Simulation summary

At the r²SCAN, quasi-harmonic to first order level, Sc2Os in I4/mmm shows a r²SCAN linear thermal expansion coefficient αc at 300 K of 12.9 ppm/K. When MgTi2O5 (Cmcm) is measured, the linear thermal expansion coefficient is 15.64 10⁻⁶/K (pseudobrookite, along c, 298 to 873 K, in situ neutron powder diffraction). According to r²SCAN, quasi-harmonic to first order, karrooite (MgTi2O5) in Cmcm has a r²SCAN linear thermal expansion coefficient αc at 300 K of 11.0 ppm/K. At the r²SCAN, quasi-harmonic to first order level, LaRuOsSi2 in I-4m2 shows a r²SCAN linear thermal expansion coefficient αc at 300 K of 12.0 ppm/K.